Calculated properties

| Crystal | Symmetry | System | Functional | Remark | Result | experiment |
|---|---|---|---|---|---|---|
| Cu2Sb2Sr | P4/nmm, no. 129 | - | LDA | - | electronic density of states near the Fermi level (within about 0.2 eV) 0.327 states/eV per atom | - |
| AlIn3P4 | P-43m | neutral Al-on-In antisite, 32-atom cell, from the pure elements | PBEsol | - | energy of formation -0.68 eV | - |
| ordered InAs0.75Sb0.25 | Cm, no. 8 | neutral interstitial hydrogen, periodic cell with 32 atoms | LDA | - | theoretical HOMO-LUMO gap 0.000 eV | - |
| Ga3Na | Fm-3m, no. 225 | - | PBE | - | volume 20.1 Å³ per atom | - |
| ordered ZnS0.2Se0.4Te0.4 | Cm, no. 8 | - | Stillinger-Weber (force field) | - | bulk modulus B_0 82 GPa | - |
| ordered Sc0.6Al0.3In0.1N | Pm, no. 6 | - | PET-MAD-S 1.6 (machine-learned potential) | - | polycrystalline shear modulus in the Voigt-Reuss-Hill approximation 152.4 GPa; isotropic Young's modulus in the Voigt–Reuss–Hill (VRH) scheme 369.2 GPa; highest Gamma-point phonon wavenumber of the calculated cell 761.6 1/cm; alloy formation enthalpy from the R-3m parent compounds Sc3In2N5 and Sc3Al2N5 26.33 meV per atom; Poisson's ratio (Voigt–Reuss–Hill average) 0.211; v_L (polycrystal) 9.331 km s⁻¹ | - |
| CO4Si | C2221, no. 20 | nitrogen atom occupying an oxygen lattice site (site 1 of 2), 6.25% N doping | PBEsol | - | total magnetization of the cell 1 μ_B; largest single-site spin moment (m_max) 0.790 μ_B | - |
| rutile-type ZrO2 | P42/mnm | - | MACE-MPA-0+D3(BJ) (machine-learned potential) | - | volume 13.1 Å³ per atom | ZrO2 (P21/c): volume = 11.74 Å³/atom (diffraction) |
| AgAl3 | Pm-3m, no. 221 | - | EAM (force field) | - | volume 16.7 Å³ per atom | - |
| ordered GeS0.5Te0.5(0 1 0) surface | Cm, no. 8 | film 6.1 angstroms in thickness | SevenNet-l3i5 (machine-learned potential) | - | γ_surf 0.28 J/m² | - |
| MoN2Nb | P-3m1, no. 164 | manganese atom occupying a molybdenum lattice site, 1 out of 8 | PBE | - | electronic density of states near the Fermi level (within about 0.4 eV) 0.361 states/eV per atom; spin polarization near the Fermi level 10.33 %; total magnetization of the cell 4.205 μ_B; largest single-site spin moment (m_max) 4.022 μ_B | - |
| ordered W0.75Mo0.25O3 | P4, no. 75 | tantalum atom occupying a tungsten lattice site (site 1 of 3), 1 out of 6 | PBEsol | - | substitution energy -0.46 eV | - |
| GeSi2N4 | P21/m | neutral N vacancy (site 1 of 4), 28-atom cell, from the pure elements | RPBE | doubtful: it includes the strain energy of another functional's geometry | energy of formation 2.88 eV | - |
| WMoGe2Si2 | C2/m | (100) surface, 8.0 Å film | optB86b-vdW | - | electronic density of states near the Fermi level (within about 0.2 eV) 0.632 states/eV per atom | - |
| Cd2Hg6SeSTe6 | R3m | - | PBEsol | - | alloy formation enthalpy from the R3m parent compounds CdHg3SeTe3 and CdHg3STe3 0.657 meV per atom | - |
| NbW2Mo | Imm2 | (010) surface, 4.5 Å film | PBE | - | theoretical band-gap energy 0.00 eV | - |
| CMoTi(1 0 0) surface | I-4m2, no. 119 | film 4.2 angstroms in thickness | LDA | - | E_vac − E_F 4.27 eV | - |
| Sc2O3 | P-3m1 | (0001) surface, 11.1 Å film | PBEsol | - | ionization energy 7.03 eV | - |
| Al2GeSiO7 | Cm | - | PBEsol | - | unit-cell parameter a 6.355 Å; b 7.843 Å; cell length c 4.927 Å; mass density 3.827 g/cm³; nearest-neighbor distance averaged over all atoms 1.706 Å; angle β between the conventional lattice vectors a and c 109.5 degrees | - |
| Se4SnTa | P2/m, no. 10 | neutral selenium vacancy (next to 1 Sn and 2 Ta), 24-site supercell, all Δμ = 0 relative to the elemental phases | LDA | doubtful: it includes the strain energy of another functional's geometry | energy of formation 1.75 eV | - |
| Bi3SbTe6 | - | neutral tellurium vacancy (site 5 of 6) in a sheet, periodic cell with 20 atoms | PBE | - | thickness d from the bottommost to the topmost atom 7.484 Å; avg. 1NN radial relaxation around the defect (+ outward, − inward) -0.069 Å; largest displacement of a host atom 0.212 Å | - |
| B6Co21Mn2 | Fm-3m, no. 225 | neutral cobalt vacancy (12-fold site), 29-site supercell, all Δμ = 0 relative to the elemental phases | PET-OMat-S (machine-learned potential) | - | energy of formation 1.00 eV | - |
| ordered AlP0.5Sb0.5 | R3m, no. 160 | neutral antisite antimony on the aluminum sublattice (next to 3 P and 1 Sb), periodic cell with 28 atoms | PBE | - | avg. 1NN radial relaxation around the defect (+ outward, − inward) 0.253 Å; largest displacement of a host atom 0.335 Å | - |
| ordered Cd0.5Hg0.5Se(11-20) surface | P3m1, no. 156 | film 8.7 angstroms in thickness | PBEsol | - | electron affinity (EA) 4.52 eV | - |
| CaF2-type NiSi2(1 1 0) surface | - | film 17.3 angstroms in thickness | r2SCAN | - | γ_surf 1.23 J/m² | - |
| O6PbSb2 | P-31m, no. 162 | neutral antimony vacancy, periodic cell with 27 atoms | PBE | - | avg. 1NN radial relaxation around the defect (+ outward, − inward) 0.209 Å; largest displacement of a host atom 0.270 Å | - |
| ordered In0.5GaAl0.5O3 | R3, no. 146 | cadmium atom occupying an aluminum lattice site, 1 out of 4 | LDA | doubtful: it includes the strain energy of another functional's geometry | substitution energy 7.64 eV | - |
| C4Si3Ti | P3m1, no. 156 | nitrogen atom occupying a carbon lattice site (site 4 of 4), 1 out of 16 | PET-OMat-S (machine-learned potential) | - | substitution energy -2.02 eV | - |
| corundum-type In2O3 | R-3c | (0001) surface, 4.8 Å film | LDA | - | ionization energy 6.01 eV | In2O3 (Ia-3): ionisation energy = 8.15 eV |
| ordered Ge0.25Si0.75O2 | C2, no. 5 | neutral silicon vacancy (site 1 of 2), periodic cell with 24 atoms | PBEsol | - | total magnetization of the cell 4 μ_B; largest single-site spin moment (m_max) 0.760 μ_B | - |
| In2NP | P3m1, no. 156 | - | r2SCAN | - | electronic density of states near the Fermi level (within about 0.4 eV) 0.100 states/eV per atom | - |
| Cd3Cu2O8Sn3 | C2, no. 5 | silver atom occupying a tin lattice site (site 2 of 2), 1 out of 6 | PBEsol | - | substitution energy 1.27 eV | - |